Simulation summary

We ran SevenNet-l3i5 (machine-learned potential) on InGaAsSb (P3m1) and found that its formation enthalpy is -0.21 eV/atom.
When ordered W0.375Mo0.625 (Cmm2) (uniaxial [100] strain of +2.4%) is calculated with EAM (force field), the mean atomic volume is 15.9 Å³/atom.
We ran GGA-PBE on Cd2WMoO8 (P2) (+2.4% uniaxial strain along [001]) and found that its mean atomic volume is 13.1 Å³/atom.
We ran GGA-PBEsol on HfNbTi2Si4 (Pmmm) (at 10 GPa) and found that its electronic density of states near the Fermi level (within about 0.2 eV) is 0.501 states/eV per atom.
When NiPtGeSi (Pmc21) is calculated with vdW-DF-C09, the calculated band-gap energy is 0.00 eV.
We ran GGA-PBE on Zr2HfSiO8 (I-4) (pressurized to 15 GPa) and found that its a-axis lattice constant is 4.895 angstrom, its lattice parameter c is 10.24 angstrom, its density is 6.998 g/cc, its nearest-neighbor distance averaged over all atoms is 1.868 angstrom, its shortest Si–neighbor distance in the first coordination shell is 1.661 angstrom and its d_max from Si to its first coordination shell is 1.661 angstrom.
When Ga3AlAs4 (Pmm2) (+1% biaxial strain in the (100) plane) is calculated with GGA-PBEsol, the hole effective mass m_h* harmonically averaged over directions is 0.096 mₑ, the energy relative to the unstrained structure is 1.969 meV per atom and the mean biaxial stress (tension positive) is 1.470 GPa.
When AuAlSb4O12 (P2/m) (+0.8% biaxial strain in the (010) plane) is calculated with PET-MAD-S 1.6 (machine-learned potential), the mean atomic volume is 12.2 Å³/atom.
When Fe3Ni2 (Fmmm) (+1% biaxial strain in the (001) plane, other dimensions held) is calculated with GGA-PBEsol, the electronic density of states near the Fermi level (within about 0.2 eV) is 1.036 states/eV per atom, the electron spin polarization in an energy window around E_F is -21.85 %, the largest atomic spin magnetic moment is 2.460 Bohr magnetons, the energy relative to the unstrained structure is 2.639 meV per atom and the mean biaxial stress (tension positive) is 4.196 GPa. Experimentally, unstrained Fe0.6Ni0.4 (alloy, Fm-3m) has an ordered moment of 2.44 μB (polycrystal, for Fe, 298 K, disordered, neutron scattering).
We ran GGA-PBEsol on In2B2P3Sb (Cmm2) and found that its electronic density of states near the Fermi level (within about 0.2 eV) is 0.332 states/eV per atom.
When Al2ScGa3N6 (P31m) is calculated with PET-OMat-S (machine-learned potential), the shear modulus (VRH average) is 92.46 GPa, the Young's modulus E in the Hill approximation is 234.6 GPa, the elastic tensor component C11 is 306.9 GPa, the elastic tensor component C12 is 121.3 GPa, the elastic tensor component C13 is 94.67 GPa and the elastic tensor component C33 is 289.0 GPa.
We ran GGA-PBE on willemite-II Si3N4 and found that its shear modulus (VRH average) is 149.4 GPa, its Young's modulus E in the Hill approximation is 374.2 GPa, its energy relative to the P63/m phase is 99.50 meV per atom, its Poisson's ratio from the Hill-averaged bulk and shear moduli is 0.253 and its calculated Vickers hardness (empirical relation) is 22.56 GPa. In experiments on Si3N4 (P63/m), the Poisson's ratio is 0.27 (ceramic, hot-pressed, 99-100% dense). In experiments on Si3N4 (hexagonal), the Young's modulus is 304 GPa. In experiments on Si3N4 (phase not stated), the Knoop hardness is 16.87 GPa. In experiments on Si3N4 (β, P63/m), the shear modulus is 123 GPa.
When Al2Nb (Fm-3m) is calculated with PET-OMat-S (machine-learned potential), the min. optical phonon freq. at Γ (imag. as negative) is 240.1 cm-1.
When GeSi2O6 (C2) is calculated with GGA-PBEsol, the a-axis lattice constant is 8.647 angstrom, the length of lattice vector b is 4.914 angstrom, the lattice parameter c is 5.497 angstrom, the density is 3.196 g/cc, the nearest-neighbor distance averaged over all atoms is 1.635 angstrom and the β (conventional cell) is 90.63 °.
We ran GGA-PBE on Zr2BiKO6 (P4/mmm) and found that its formation enthalpy is -2.54 eV/atom.
We ran GGA-PBE on InGaAl2O6 (R3) (+1.5% uniaxial strain along [1-100]) and found that its calculated E_g (direct) is 3.057 eV.
We ran GGA-PBE on KCu2VSe4 (Ama2) (-1% biaxial strain in the (100) plane) and found that its mean atomic volume is 25.4 Å³/atom. When unstrained KCu2VSe4 (Ama2) is measured, the volume is 24.37 Å³/atom (293 K, diffraction).
When a sheet of BiAs3Se2Te4 is calculated with LDA (remark: doubtful), the electron affinity is 4.80 eV.
We ran r²SCAN on In3ScY2N6 (C2) and found that its calculated band-gap energy is 1.79 eV.
We ran HSE06 on In3SrNaP4 (P-43m) (ε_biax = +3% in the (001) plane) and found that its calculated E_g (direct) is 0.707 eV.
We ran optB88-vdW on Zn3Mg4O7 (R-3m) and found that its electron effective mass m* is 0.34 mₑ.
We ran GGA-PBE on ZrMoN2 (P-3m1) and found that its formation enthalpy is -0.84 eV/atom.
When TiPt3SSe7 (Pm) (at 3 GPa) is calculated with GGA-PBE (remark: doubtful), the electronic density of states near the Fermi level (within about 0.4 eV) is 0.251 states/eV per atom.
When CoRh (R-3m) is calculated with GGA-PBEsol, the electronic density of states near the Fermi level (within about 0.2 eV) is 1.524 states/eV per atom, the mean magnitude of the group velocity on the Fermi surface is 3.587 10⁵ m/s, the electron spin polarization in an energy window around E_F is -16.14 % and the largest atomic spin magnetic moment is 1.718 Bohr magnetons.